First-principles data

According to PBE, Nb2AsPO10 (P-4m2) has a static dielectric constant of 13.
According to PBEsol, a (010) slab of Ta3CN2 (Amm2, no. 38) (9.0 Å slab) has a WF of 4.7 eV.
According to PBE, the (010) surface of Ta2W3 (Fmmm) (6.8 Å film) (remark: doubtful: it includes the strain energy of another functional's geometry) has an E_surf of 2.9 J/m2.
According to PBE, a (010) slab of Ti2HfSi3C6 (Cm, no. 8) (14.5 Å slab) has an E_surf of 1.7 J/m2.
According to PET-OMat-S+D3(BJ) (machine-learned potential), a (110) slab of chalcopyrite-type LiPN2 (8.1 Å slab) has an E_surf of 2.4 J/m2.
According to PBEsol, the (100) surface of PtNiSi2 (Pmn21) (7.0 Å film) has a WF of 4.9 eV.
Experiment gives bulk CdBr2 (R-3m) a band gap of 4.47 eV. At the LDA level, a nanosheet of CdCl2-type cadmium dibromide (3L) shows a theoretical smallest valence-to-conduction band gap at the same k-point of 2.820 eV.
According to vdW-DF2, a nanosheet of Janus SnSSe (5L) (remark: doubtful) has an ionisation energy of 6.5 eV.
According to MACE-MPA-0+D3(BJ) (machine-learned potential), HfGeO4 (hafnium germanate) (P21/c, no. 14) has a Hill-averaged shear modulus G_H of 101.0 GPa, an aggregate Young's modulus Y (VRH) of 258.2 GPa, a maximum zone-centre phonon frequency ω_max of the modelled cell of 778.0 cm⁻¹, a Hill-averaged Poisson ratio of 0.278, a polycrystalline longitudinal sound velocity of 6.421 km/s and a S-wave velocity of the polycrystalline material of 3.560 km/s.
According to r2SCAN, a (0001) slab of hexagonal diamond elemental tin (15.1 Å film with H-terminated surfaces) has a conduction band minimum below the vacuum level of 4.5 eV.
In the lab, WSSe (P3m1) shows an optical gap of 1.9 eV (film, 1 layer, 0 K, photoluminescence). According to r²SCAN0, Re substituting for W in 2H-WSSe (P63mc) (1 in 8) has a theoretical widest DOS gap near the Fermi level E_F of 0.766 eV and a theoretical gap between the highest occupied and lowest unoccupied levels of 0.000 eV.
According to PBE, a Nb-on-Hf substitution in C15 Zn2Hf (Fd-3m, no. 227) (1-in-8 replacement) (remark: doubtful) has an electronic DOS in a window of about ±0.4 eV centered on the Fermi energy of 0.874 states/eV per atom.
According to PBE, ordered Zr0.25Ti0.75O2 (C222, no. 21) has a lattice parameter along the a axis of 5.448 Å, a b lattice parameter of 10.02 Å and a c-axis lattice parameter of 5.455 Å.
According to PBE+D3(BJ), a nanosheet of VPBr (P3m1, no. 156) (1-layer-thick film) has a theoretical bandgap energy of 0.0 eV.
As measured, C (graphene, P63/mmc) has a work function of 4.39 eV (monolayer, threshold X-PEEM). According to LDA, a sheet of graphite (C) (P63/mmc) (3 layers) (remark: doubtful) has a WF of 4.5 eV.
According to PBEsol, the neutral W vacancy in ordered W0.5Mo0.5O3 (P4cc, no. 103) (32-atom supercell) has a total magnetization of the cell of 6 Bohr magnetons.
At the PBEsol level, the (010) surface of In2AlPSb2 (Cm) (4.4 Å film) shows a mean NN distance of 2.493 Å, a film thickness measured between the outermost atomic centers of 3.121 Å and a min. internuclear distance of 2.329 Å.
According to PBE, the neutral S vacancy in galena (lead monosulfide) (Fm-3m, no. 225) (32-atom supercell) has an average outward displacement of the defect's nearest neighbors of -0.052 Å and a largest displacement magnitude among host-lattice atoms of 0.052 Å.
At the rev-vdW-DF2 level, a nanosheet of ordered SnS0.5Se0.5 (Pmc21, no. 26) (3L) (remark: doubtful) shows a conduction band minimum below the vacuum level of 3.9 eV.
At the PBE level, the neutral Sr vacancy in ordered Sr0.5Ca0.5CuO2 (I4/mmm, no. 139) (32-atom supercell, referenced to the pure elements) shows a defect formation energy of 7.1 eV.
According to rigid-ion Morse (force field), Al4ZrTiO10 (Amm2) (remark: doubtful: the cell and its end members may not have kept one structure) has an Al2TiO5–Al2ZrO5 mixing energy (Cmcm endmembers as reference) of 13.19 meV/atom.
At the PBEsol level, In3PAs2 (C2221, no. 20) shows a lattice parameter along the a axis of 6.012 Å, a b lattice parameter of 18.00 Å, a c-axis lattice parameter of 6.011 Å, a mass density of 5.363 g cm⁻³, a mean NN distance of 2.577 Å and a min. internuclear distance of 2.553 Å.
According to PET-OMat-S+D3(BJ) (machine-learned potential), Ti3Ca2O8 (C2/m, no. 12) has a mean atomic volume of 12 Å³ per atom.
According to PBE, the (010) surface of LiSbSe2 (P21/m) (11.5 Å film) has a conduction band minimum below the vacuum level of 4.4 eV.